Calculated properties

formula  symmetry  system  method  calculated band-gap energy [eV]  measured
As1 B2 In5 Sb6  R3m, No. 160  -  HSE03  0.00  -
orthorhombic InS  -  -  hybrid DFT (HSE06)  1.62  band gap 1.9 eV (single crystal, 300 K, optical measurements)
Al4 Ga1 N3 O3  Pmm2, No. 25  -  r²SCAN50  7.92  -
Bi2 O6 W1  Aea2, No. 41  uniaxially strained by -1.5% along [010]  CAM-B3LYP  6.23  -